Computed values

As4 Cl4 P2 Pb3 (P3m1, #156), at 6 GPa / rev-vdW-DF2 / V/N: 22.5 Å^3/atom
beta-cobalt metal / SevenNet-0 (machine-learned potential) / V/N: 10.9 Å^3/atom; vs experimental value: volume 11.17 Å³/atom (diffraction)
YSc3AlN5 (Imm2), +1.2% biaxial strain in the (010) plane / PBEsol / V/N: 11.5 Å^3/atom
ordered Sn0.5Ge0.5O2 (R-3m, #166) / r²SCAN / V/N: 24.6 Å^3/atom
Ag1 Bi1 O2 (P4mm, #99) / PET-OMAD-S (machine-learned potential) / V/N: 15.0 Å^3/atom
ordered In0.4Al0.6P0.4As0.6 (R3m, #160), at 8 GPa / GFN1-xTB (tight binding) / V/N: 21.3 Å^3/atom
Sn2S3Te (R-3m) / SevenNet-l3i5 (machine-learned potential) / V/N: 27.1 Å^3/atom
GdPt2AgZn2 (Imm2) / PBE / V/N: 17.6 Å^3/atom